{"formula": "theta-Al₂O₃", "case": "(100) surface plane, 17.4 Å film", "experiment": "Al2O3 (phase not stated): electron affinity 1.92 eV", "xc": "PBE0@PBE", "electron affinity [eV]": 1.8}
{"formula": "FeNiB2", "sg": "Amm2", "case": "Co substituting for Fe, 16.7% Co", "xc": "GGA-PBEsol", "electronic density of states near the Fermi level (within about 0.4 eV) [states/eV per atom]": 0.479, "degree of spin polarisation around E_F [%]": -6.23, "net spin magnetization integrated over the cell [μB]": 4.186, "max. atomic spin moment m_s [μB]": 0.928}
{"formula": "VMo3N4", "sg": "P63/mmc", "xc": "RPBE", "electronic density of states near the Fermi level (within about 0.4 eV) [states/eV per atom]": 0.486}
{"formula": "tetragonal HfO₂", "case": "(100) surface plane, 3.6 Å film", "xc": "HSE06@PBE", "ionisation energy [eV]": 7.2}
{"formula": "monoclinic VTaO₅", "sg": "P2₁/m", "experiment": "VTaO5 (Pnma): volume 16.19 Å³/atom (diffraction)", "xc": "GGA-PBE", "cell volume per atom [Å^3/atom]": 13}
{"formula": "trigonal MoW₂NbSe₈", "sg": "P3m1", "case": "I substituting for Se (site 4 of 8), 1 in 24", "xc": "optB88-vdW", "electronic density of states near the Fermi level (within about 0.4 eV) [states/eV per atom]": 0.281}
{"formula": "Y6ScInN8", "sg": "C2/m", "xc": "LDA", "calculated maximum gap around the Fermi energy [eV]": 0.437, "calculated electronic gap between occupied and empty levels [eV]": 0.437}
{"formula": "hcp Cd", "xc": "GGA-PBEsol", "electronic density of states near the Fermi level (within about 0.4 eV) [states/eV per atom]": 0.235}
{"formula": "trigonal ordered Mg₀.₇₅Zn₀.₂₅O", "sg": "P3m1", "case": "(112̄0) surface plane, 4.9 Å film", "xc": "GGA-PBE", "calculated direct gap E_g,dir [eV]": 2.257}
{"formula": "hexagonal Hf₃As₂S₃", "sg": "P6̄2m", "case": "(101̄0) surface plane, 12.3 Å film", "xc": "MACE-MPA-0 (machine-learned potential)", "γ_surf [J m⁻²]": 1.4}
{"formula": "IrCo3", "sg": "P-6m2", "case": "neutral Co vacancy (next to 9 Co and 3 Ir), 36-atom cell", "xc": "GGA-PBEsol", "electronic density of states near the Fermi level (within about 0.4 eV) [states/eV per atom]": 1.192, "degree of spin polarisation around E_F [%]": -17.00, "net spin magnetization integrated over the cell [μB]": 43.38, "max. atomic spin moment m_s [μB]": 1.780}
{"formula": "monoclinic Al₄PbSnO₈", "sg": "Pm", "xc": "SevenNet-0+D3(BJ) (machine-learned potential)", "cell volume per atom [Å^3/atom]": 14}
{"formula": "tetragonal BiLaNaI", "sg": "P4/mmm", "case": "neutral I-on-Bi antisite defect, 32-atom cell", "xc": "PBEsol+D3", "calculated electronic gap between occupied and empty levels [eV]": 0.000}
{"formula": "orthorhombic GeSe", "case": "ultrathin sheet, 2 layers", "experiment": "GeSe (Pnma): electron affinity 4.27 eV (ionisation energy less the band gap)", "xc": "PBE0@PBE", "electron affinity [eV]": 3.0}
{"formula": "trigonal HfSTe", "sg": "P3m1", "case": "ultrathin sheet, 1 layer", "xc": "optB86b-vdW", "work function φ [eV]": 4.8}
{"formula": "tetragonal ScYN₂", "sg": "P4/mmm", "case": "(110) surface plane, 11.8 Å film", "xc": "BLYP", "remark": "doubtful: it includes the strain energy of another functional's geometry", "γ_surf [J m⁻²]": 0.7}
{"formula": "monoclinic ordered Mg₀.₅Zn₀.₅O", "sg": "Pm", "experiment": "Mg0.5Zn0.5O (alloy): band gap 4.5 eV (film)", "xc": "HSE06", "calculated maximum gap around the Fermi energy [eV]": 3.364, "calculated electronic gap between occupied and empty levels [eV]": 3.364}
{"formula": "FeCoNi", "sg": "Imm2", "case": "(010) surface, 3.5 Å film", "xc": "GGA-PBEsol", "electronic density of states near the Fermi level (within about 0.2 eV) [states/eV per atom]": 1.532, "degree of spin polarisation around E_F [%]": -77.44, "max. atomic spin moment m_s [μB]": 2.804}
{"formula": "InGaAlN3", "sg": "P21", "case": "(001) surface, 14.7 Å film", "xc": "r²SCAN", "calculated bandgap energy [eV]": 2.1}
{"formula": "D023 Al₃Zr", "xc": "r²SCAN", "electronic density of states near the Fermi level (within about 0.4 eV) [states/eV per atom]": 0.251}
{"formula": "cubic ordered Ba₀.₂₅Sr₀.₇₅ZrO₃", "sg": "Im3̄m", "xc": "PBE0+D3(BJ)", "calculated bandgap energy [eV]": 5.5}
{"formula": "face-centered cubic Rh", "xc": "PBE+SOC", "electronic density of states near the Fermi level (within about 0.2 eV) [states/eV per atom]": 1.282, "Fermi-surface average of v_F [10⁵ m/s]": 6.049}
{"formula": "GeSn2Si3N8", "sg": "Pm", "xc": "GGA-PBEsol", "Voigt–Reuss–Hill shear modulus [GPa]": 63.71, "aggregate Young's modulus Y (VRH) [GPa]": 170.0, "ω_max(Γ) of the simulation cell [1/cm]": 990.1, "Poisson's ratio (Hill)": 0.334, "estimated Vickers hardness (empirical correlation) [GPa]": 9.620, "longitudinal sound velocity v_l (polycrystalline) [km/s]": 7.327}
{"formula": "spinel WNa₂O₄", "experiment": "refractive index 1.679 (powder, at 589 nm, grain immersion)", "xc": "GGA-PBEsol", "average high-frequency dielectric constant": 2.867, "zero-frequency electronic refractive index (directional average)": 1.693, "Δn (n_e − n_o)": 0.000}
{"formula": "fcc Au", "case": "(111) surface plane, 9.4 Å film", "experiment": "Au (Fm-3m): mean surface energy 1.41 J/m² (near melting point)", "xc": "GGA-PBE", "remark": "doubtful: it includes the strain energy of another functional's geometry", "γ_surf [J m⁻²]": 1.0}
{"formula": "cubic Na₃SbO₃", "sg": "I4̄3m", "case": "neutral Sb monovacancy, 28-atom cell", "xc": "GGA-PBE", "net spin magnetization integrated over the cell [μB]": 3, "max. atomic spin moment m_s [μB]": 0.766}
{"formula": "rhombohedral Sb₂Se₂Te", "sg": "R3m", "case": "ultrathin sheet, 1 layer", "xc": "HSE06@PBE", "remark": "doubtful", "ionisation energy [eV]": 5.1}
{"formula": "monoclinic ZnCuS₄", "sg": "P2₁/c", "xc": "GGA-PBEsol", "electronic density of states near the Fermi level (within about 0.4 eV) [states/eV per atom]": 0.342}
{"formula": "trigonal B₃P₂Sb", "sg": "P3m1", "case": "(112̄0) surface plane, 8.5 Å film", "xc": "GGA-PBE", "γ_surf [J m⁻²]": 1.2}
{"formula": "MoRh", "sg": "R-3m", "case": "under -1% of biaxial strain in the (0001) plane ({111} on the underlying cubic axes)", "xc": "GGA-PBEsol", "a-axis lattice constant [Å]": 2.694, "c-axis lattice parameter [Å]": 13.51}
{"formula": "monoclinic ordered Ta₁.₅Nb₀.₅O₅", "sg": "Cm", "case": "N substituting for O (site 4 of 8), 10% N", "xc": "GGA-PBE", "a-axis lattice constant [Å]": 7.818, "b lattice parameter [Å]": 7.793, "c-axis lattice parameter [Å]": 6.847, "mean distance between the dopant and its 2 nearest neighbours [Å]": 2.033, "lattice volume change on a per-atom basis [%]": 1.177}
{"formula": "C15 Zn₂Zr", "sg": "Fd3̄m", "case": "In substituting for Zn, 1 in 16", "xc": "PET-OMat-S (machine-learned potential)", "energy of substitution [eV]": 0.1}